B6La (space group Pm-3m) by HSEsol => volume 10 Å³ per atom [lab value: volume 10.26 Å³/atom (diffraction)]
CoF3Rb (space group Pm-3m) by BLYP (remark: without LO-TO splitting) => highest zone-center phonon frequency 311 cm⁻¹ [lab value: highest zone-centre phonon 372.6 cm⁻¹ (infrared reflectivity fit)]